Calculated properties

We ran PET-OMat-S (machine-learned potential) on AuSi₃Sr (space group #107) and found that its formation energy is -0.36 eV atom⁻¹.
When InN₂Y (space group #123) is calculated with MACE-MPA-0 (machine-learned potential), the average volume per atom is 14.0 Å³/atom.
When the (001) surface of rock-salt LiBr (space group Fm-3m) (13.5 Å film) is calculated with revPBE+D3(BJ), the surface energy σ is 0.43 J m-2.
We ran WC on Ag substituting for Sr in rock-salt SrO (space group Fm-3m) (6.25% Ag) (remark: doubtful) and found that its total spin moment ms of the cell is 1 μB and its largest local spin magnetic moment μ_spin is 0.226 μB.
When a neutral Al vacancy (site 3 of 3) in GaAl3O6 (space group R3) (40-atom cell, from the pure elements) is calculated with MACE-MPA-0 (machine-learned potential), the defect formation energy is 11.93 eV.
When GaB3SbP3 (space group R3m) is calculated with GGA-PBEsol, the density ρ is 4.380 g/cm³, the mean nearest-neighbour distance is 2.085 Å, the a is 7.000 Å, the unit-cell edge length c is 8.492 Å, the mean P–neighbor distance (4 nearest neighbors) is 2.099 Å and the mean Sb–neighbor distance (4 nearest neighbors) is 2.277 Å.
We ran HSE06 hybrid DFT on the (11-20) surface of BiAs (space group R3m) (16.7 Å film) and found that its conduction band minimum below the vacuum level is 4.43 eV.
When a (100)-oriented surface of Ge₂Sb₂Te₅ (space group #2) (10.2 Å film) is calculated with LAK (remark: doubtful: it includes the strain energy of another functional's geometry), the surface energy σ is 0.04 J m-2.
We ran MACE-MPA-0+D3(BJ) (machine-learned potential) on a neutral missing Mg atom (site 3 of 4) in ordered Mg₀.₅Zn₀.₅O (space group #156) (48-atom cell, from the pure elements) and found that its defect formation energy is 7.31 eV.
We ran SevenNet-0+D3(BJ) (machine-learned potential) on S₄SnZr (space group #10) (remark: without LO-TO splitting) and found that its highest Γ-point phonon frequency is 317 cm^-1.
When a two-dimensional (2D) nanosheet of ordered Hf₀.₅Zr₀.₅S₁.₅Te₀.₅ (space group #8) (5 layers) is calculated with r²SCAN+D3(BJ), the mean nearest-neighbour distance is 2.599 Å, the vertical height h between the lowest and highest atoms is 28.47 Å and the average interlayer spacing is 6.287 Å.
When the (010) surface of PtPdGeSi (space group P21/m) (3.6 Å film) is calculated with DFT-LDA, the E_vac − EF is 4.92 eV.
Experimentally, GaSb (F-43m) has a density of 5.6137 g/cm³ (single crystal, 298 K). When GaSb (space group #205) is calculated with GGA-PBE, the a is 7.596 Å, the density ρ is 5.804 g/cm³, the mean nearest-neighbour distance is 2.672 Å and the shortest nearest-neighbor distance is 2.672 Å.
When Ge incorporated on the P sublattice in CdClMgP (space group #24) (1 in 8) is calculated with PBE0@PBE, the theoretical gap between the highest occupied and lowest unoccupied levels is 1.909 eV, the total spin moment ms of the cell is 1 μB and the largest local spin magnetic moment μ_spin is 0.135 μB.
When I incorporated on the S sublattice (next to 1 Pt and 2 Zr) in a sheet of PtS₂Se₂Zr (8.33% I) is calculated with GGA-PBEsol (remark: doubtful), the theoretical largest gap near EF is 0.337 eV.
We ran PET-MAD-S 1.6 (machine-learned potential) on Hf2GeSi3N8 (space group Cm) and found that its formation energy is -0.96 eV atom⁻¹.
When a (010)-oriented surface of Al₆As₃P₂Sb (space group #8) (18.1 Å film) is calculated with GGA-PBE, the ionisation energy is 4.94 eV.
We ran GGA-PBEsol on Hf4N3 (space group I4/mmm) and found that its density of states within about 0.4 eV of the Fermi energy is 0.430 states/eV per atom.
When a (110)-oriented surface of CoNiPtRu (space group #99) (7.4 Å film) is calculated with r2SCAN meta-GGA (remark: doubtful), the E_vac − EF is 4.98 eV.
When Nb incorporated on the W sublattice (site 2 of 3) in ordered W₀.₇₅Mo₀.₂₅S₂ (space group #25) (1 in 6) is calculated with DFT-LDA (remark: doubtful: it includes the strain energy of another functional's geometry), the substitution energy E_sub is -0.65 eV.
We ran GGA-PBEsol on CsO₆Te₂ (space group #166) and found that its density of states within about 0.4 eV of the Fermi energy is 0.029 states/eV per atom.
When P incorporated on the Ge sublattice (site 1 of 3) in ordered Ge₀.₇₅Si₀.₂₅ (space group #187) (1 in 24) is calculated with PET-OMAD-S (machine-learned potential), the substitution energy E_sub is 0.26 eV.
Experiment gives Cu3AsS4 (Pmn21) a = 7.426, b = 6.452, c = 6.163 Å (diffraction, on the paper's own axes). We ran GGA-PBE on Cu3AsS4 (space group Pmn21) and found that its a is 7.484 Å, its length of lattice vector b is 6.496 Å and its unit-cell edge length c is 6.202 Å.
As measured, bulk Mo3Se3Tl (P63/m) has a band gap of 0 eV (a metal, no gap). When a (0001)-oriented surface of Mo₃Se₃Tl (space group #176) (4.5 Å film) is calculated with WC, the theoretical bandgap energy is 0.00 eV.